Computed values

formula	space group	case	method	remark	result	observed
SrRh2O6	P-31m	-	WC	-	atomic volume 13.6 Å³/atom	-
SnCu3O4	Pc	-	SevenNet-0 (machine-learned potential)	doubtful: it relaxed to a cell whose proportions differ from the given one's by over 8%	formation energy -0.74 eV per atom	-
V3Al	Pm-3n	-	LDA	-	atomic volume 13.1 Å³/atom	-
Fe7Cu	Fm-3m, no. 225	-	SevenNet-l3i5 (machine-learned potential)	-	formation energy 0.07 eV per atom	-
Sc4P3Bi	Pm-3m, no. 221	in the unit cell of Y4P3Bi	MACE-MPA-0 (machine-learned potential)	-	bulk modulus 32 GPa	-
MgSc2Te4	R-3m, no. 166	-	PET-MAD-S 1.6+D3(BJ) (machine-learned potential)	-	formation energy -1.29 eV per atom	-
TiTaO4	I-4m2, no. 119	(001) biaxial strain, ε = +1.6%	LDA	-	net spin moment 0.12 Bohr magnetons per atom	-
Ba4Al6O12Te	I-43m	-	MACE-MPA-0 (machine-learned potential)	-	atomic volume 19.9 Å³/atom	-
YLiO2	P63/mmc	-	LDA	-	formation energy -3.13 eV per atom	-
CoAg	R-3m, no. 166	(0001) biaxial strain, ε = -0.8%	LDA	-	electronic DOS in a window of about ±0.2 eV centered on the Fermi energy 1.186 states/eV per atom; average electron speed at the Fermi level 3.110 10⁵ m/s; spin polarisation of the electronic states near the Fermi level -73.89 %; largest atomic spin magnetic moment 1.624 Bohr magnetons; orbital part of the moment on the most strongly magnetic element 0.082 Bohr magnetons; strain energy 1.874 meV atom⁻¹	-
MgBi2Te4	R-3m	-	optB88-vdW	-	theoretical E_g^dir 0.562 eV	-
BaCuBiS3	P21/m, no. 11	uniaxially strained by +1.5% along [010], zero transverse strain	r²SCAN+D3(BJ)	-	theoretical band gap 1.04 eV	-
VBO3 (vanadium borate)	R-3, no. 148	-	TPSS	not the ground state	theoretical band gap 0.71 eV	-
BaBiPS4	C2/m, no. 12	in the unit cell of BaBiBS4	r²SCAN	-	theoretical band gap 0.00 eV	-
Cr4InTe8	F-43m, no. 216	up-up-down-down magnetic structure	HSE	-	largest atomic spin magnetic moment 3.178 Bohr magnetons	-
TiNi2Ga	P4/mmm, no. 123	(001) biaxial strain, ε = +0.8%	MS1	-	atomic volume 12.7 Å³/atom	unstrained TiNi2Ga (Fm-3m): volume = 12.71 Å³/atom (diffraction)
Cu2CrGeSe4	I-42m, no. 121	in the unit cell of Cu2CrSiSe4	GGA-PBEsol	-	net spin moment 0.49 Bohr magnetons per atom	-
AgHoO2	R-3m, no. 166	-	HSE	not the ground state	atomic volume 14.4 Å³/atom	-
HfNb2Pd15Si3	Cmmm	-	r²SCAN	-	maximum first-shell Si–neighbour separation r_max 2.455 Å	-
ScMoFe	Imma, no. 74	-	SevenNet-0 (machine-learned potential)	without LO-TO splitting	highest-frequency Γ mode without LO–TO splitting 270 cm-1	-
Ag4Cu5Al3	P3m1, no. 156	-	r²SCAN	-	a-axis length 4.296 Å; unit-cell parameter c 10.66 Å; ρ 8.090 g cm⁻³; mean nearest-neighbour distance 2.593 Å	-
TiNb2Mo4	R3m, no. 160	-	HSE	-	theoretical band gap 0.00 eV	-
FeCo15Ni4	P4/mmm, no. 123	at 7.5 gigapascals	r²SCAN	-	a-axis length 3.467 Å; unit-cell parameter c 17.31 Å; ρ 9.373 g cm⁻³; mean nearest-neighbour distance 2.437 Å; shortest Fe–neighbor distance in the first coordination shell 2.451 Å; maximum first-shell Fe–neighbour separation r_max 2.484 Å	-
CrCo3S4	P-43m, no. 215	(001) biaxial strain, ε = +1%	GGA-PBEsol	-	theoretical band gap 0.00 eV	-
SrSnO3 (strontium stannate)	R-3, no. 148	-	PET-MAD-S 1.6 (machine-learned potential)	-	polycrystalline shear modulus in the Voigt-Reuss-Hill approximation 52.09 GPa; Young's modulus E in the Hill approximation 137.0 GPa; elastic constant C11 220.9 GPa; elastic constant C12 116.5 GPa; elastic constant C13 71.25 GPa; elastic constant C33 173.9 GPa	-
Al6TeO12	R-3	-	SOGGA11	-	average high-frequency dielectric constant 3.552; long-wavelength index of refraction (isotropic average) 1.885; birefringence n_∥ − n_⊥ relative to the optic axis -0.019	-
In3AlO6	Cmc21, no. 36	-	MS0	-	theoretical band gap 1.24 eV	-
Zr2TiS3Se3	R3, no. 146	-	r²SCAN+D3(BJ)	-	conduction-band effective mass 0.66 m₀	-
C6H4BClF3AsO2	C2/c	-	r²SCAN+D3(BJ)	doubtful	harmonic mean of the directional hole effective masses 9.261 m₀	-
SiSb4Te7	P-3m1, no. 164	-	HSE12s	-	theoretical band gap 0.43 eV	-
Ba2PtNiO6	Fm-3m	-	PET-OMat-S (machine-learned potential)	-	polycrystalline shear modulus in the Voigt-Reuss-Hill approximation 57.67 GPa; Young's modulus E in the Hill approximation 149.0 GPa; Voigt-Reuss-Hill Poisson ratio ν_VRH 0.292; polycrystalline longitudinal sound velocity 5.083 km s⁻¹; S-wave velocity of the polycrystalline material 2.756 km s⁻¹; Debye temperature from elastic wave velocities 383.0 K	-
Rb2AlF6	P-3m1, no. 164	at 15 gigapascals	GGA-PBEsol	-	a-axis length 5.458 Å; unit-cell parameter c 4.147 Å; ρ 4.841 g cm⁻³; mean nearest-neighbour distance 1.966 Å; mean distance d_avg of the 12 nearest atoms from the Rb site 2.699 Å	-